Computed values

Calculations on a two-dimensional (2D) nanosheet of MoSeTe (space group #160) (3 layers) with DFT (LDA) (remark: doubtful: the gap is so narrow that the bands may be crossed or inverted) yield a theoretical bandgap energy of 0.1 eV.
With PBE0@PBE, we obtain for a two-dimensional (2D) nanosheet of SnSSe (space group #156) (3 layers) a theoretical bandgap energy of 2.0 eV. In experiments on SnSSe (alloy, P-3m1), the band gap is 1.59 eV (nanostructure, diffuse reflectance).